DFT results

Task: estimate the HSE06@PBE result for a (110)-oriented film of BeSnP2 (~10 Å thick, indexed on the ordered crystal's axes, outermost P replaced by Sb).
Answer: E_vac − E_VBM 4.79 eV

Task: estimate the HSE06@PBE result for the (110) facet of CsRbGeF6 (space group F-43m, No. 216) (6.4 Å slab).
Answer: E_vac − E_VBM 9.88 eV

Task: estimate the PBE+D3(BJ) result for the (100) facet of PbFCl-type BaFI (11.5 Å slab).
Answer: E_vac − E_VBM 5.12 eV

Task: estimate the DFT (PBEsol) result for the (0001) surface of hexagonal Na3P (space group P63/mmc) (4.4 Å film).
Answer: E_vac − E_VBM 2.60 eV

Task: estimate the SCAN result for a nanosheet of PbHgTe2 (space group R3m, No. 160) (3 monolayers) (remark: doubtful).
Answer: E_vac − E_VBM 5.13 eV

Q: What does DFT (PBEsol) give for a nanosheet of ordered BiBr2.5Cl0.5 (remark: doubtful)?
A: The E_vac − E_VBM is 7.25 eV.

Q: What does SCAN give for the (0001) surface of trigonal Te (space group P3121) (11.9 Å film)?
A: The E_vac − E_VBM is 5.55 eV.
In experiments on Te (P3121), the ionisation energy is 4.9 eV (photoemission threshold).

Task: estimate the HSE06@PBE result for the (010) facet of beta-bismuth(III) fluoride (3.6 Å slab).
Answer: E_vac − E_VBM 9.32 eV

Q: What does r2SCAN meta-GGA give for the (010) facet of CdHg2Zn2Te5 (space group Imm2, No. 44) (4.5 Å slab)?
A: The E_vac − E_VBM is 5.27 eV.

Task: estimate the vdW-DF result for the (010) facet of ordered Ga0.5Al1.5S3 (space group Cm, No. 8) (3.6 Å slab).
Answer: E_vac − E_VBM 5.52 eV

Task: estimate the HSE06@PBE result for the (001) facet of BaAg2SnS4 (space group I222, No. 23) (4.2 Å slab).
Answer: E_vac − E_VBM 6.52 eV

Task: estimate the r2SCAN meta-GGA result for the (11-20) surface of 9R-ZnS (space group R3m) (7.7 Å film).
Answer: E_vac − E_VBM 6.46 eV
In the lab, ZnS (phase not stated) shows an ionisation energy of 7.5 eV (photothreshold).

Task: estimate the DFT (PBEsol) result for the (010) facet of InAlB2Sb4 (space group Cm, No. 8) (4.0 Å slab).
Answer: E_vac − E_VBM 5.10 eV

Task: estimate the DFT (PBE) result for the (11-20) facet of GaAlB2N4 (space group P3m1, No. 156) (7.2 Å slab).
Answer: E_vac − E_VBM 5.07 eV

Q: What does optB86b-vdW give for a nanosheet of SiSSe (space group P3m1, No. 156) (2 monolayers) (remark: doubtful)?
A: The E_vac − E_VBM is 5.56 eV.

Task: estimate the PBE+D3(BJ) result for a nanosheet of gallium monosulfide (space group P-6m2, No. 187) (2 monolayers).
Answer: E_vac − E_VBM 5.92 eV
Experiment gives GaS (P63/mmc) an ionisation energy of 6.5 eV (ultraviolet photoemission in ultrahigh vacuum).

Task: estimate the HSE06 hybrid DFT result for a nanosheet of BiSbTe3 (space group R3m, No. 160) (layer count 1) (remark: doubtful).
Answer: E_vac − E_VBM 5.45 eV

Task: estimate the DFT (PBEsol) result for the (010) facet of InGaAlN3 (space group Cm, No. 8) (4.9 Å slab).
Answer: E_vac − E_VBM 5.09 eV

Q: What does PBEsol+D3(BJ) give for the (110) surface of SrCaPBr (space group P4/mmm) (12.3 Å film)?
A: The E_vac − E_VBM is 3.31 eV.

Q: What does DFT (PBEsol) give for the (100) facet of disilicon carbide (space group Imm2, No. 44) (6.5 Å slab)?
A: The E_vac − E_VBM is 5.10 eV.

Task: estimate the PBE0@PBE result for a nanosheet of ordered Sb2Se0.5S2.5.
Answer: E_vac − E_VBM 6.46 eV

Q: What does DFT-LDA give for the (110) surface of SnPtS4 (space group Imma) (7.6 Å film)?
A: The E_vac − E_VBM is 5.99 eV.

Q: What does DFT (PBEsol) give for the (11-20) facet of ordered Sn0.5Si0.5C (space group P3m1, No. 156) (8.4 Å slab)?
A: The E_vac − E_VBM is 4.77 eV.

Task: estimate the HSE06@PBE result for a nanosheet of CdI2-type hafnium(IV) sulfide (layer count 1).
Answer: E_vac − E_VBM 6.89 eV